Br2 Ca1 I1 Na1 (space group Cmcm) was studied in DFT (r2SCAN), where its volume equals 32.3 Å³ per atom.

Ba1 Co1 H6 Li1 (space group Cm) was studied in DFT (r2SCAN), where its volume equals 11.9 Å³ per atom.

Within DFT-PBEsol, KSnCl3 (space group R3c) is found to have a volume of 31.7 Å³ per atom.

Ba1 Li1 P1 (space group P6₃/mmc) was studied in r2SCAN+rVV10, where its volume equals 25.4 Å³ per atom.

Ag1 Te3 Tl1 Zr1 (space group Cmc2₁) was studied in DFT (r2SCAN), where its volume equals 30.4 Å³ per atom.

TiAuCd6 (space group P4/nmm) was studied in r2SCAN+rVV10, where its volume equals 20.0 Å³ per atom.

GaAlAs2 (space group P3m1) was studied in r2SCAN+rVV10, where its volume equals 22.6 Å³ per atom.

Within DFT (r2SCAN), tetragonal LaC2 (space group I4/mmm) is found to have a volume of 17.1 Å³ per atom. Experiment gives it a volume of 16.95 Å³/atom (diffraction).